Simulation summary

Compound & Space group & System & Method & Remark & Result & observed \\
\hline
Pb2RuBiO6 (001) & P2_1/c & 16.6 Å film & DFT-LDA & not the ground state & magnetic moment per atom 0.22 μB/atom & - \\
CsRbTlBi & Imm2 & - & PET-OMat-S (machine-learned potential) & - & cell volume per atom 47.2 Å³ per atom & - \\
trirutile-type NiTa2O6 & - & - & GAM & - & maximum spin magnetic moment on a single atom 1.549 μ_B & ordered moment = 1.93 μB (for Ni, at 2 K, by neutron diffraction, on a powder) \\
NbWO5 & C2/c & - & r2SCAN meta-GGA & - & DOS within ~0.4 eV of EF 0.446 states/eV per atom & - \\
PbI2 & - & Sn-for-Pb substitution in a sheet, 1 in 12 & r2SCAN meta-GGA & - & ionization potential (IP) 6.33 eV & - \\
Cu4MnSe4 & I-42m & neutral native Cu interstitial, 36-atom cell, from the pure elements & DFT (PBEsol) & - & energy of formation 0.42 eV & - \\
NiAs-type AlP & P63/mmc & (11-20) surface, 7.2 Å film & r2SCAN meta-GGA & - & ionization potential (IP) 5.97 eV & - \\
La2Pd6Sn & P-3m1 & - & PET-OMAD-S (machine-learned potential) & - & compression modulus 108 GPa & - \\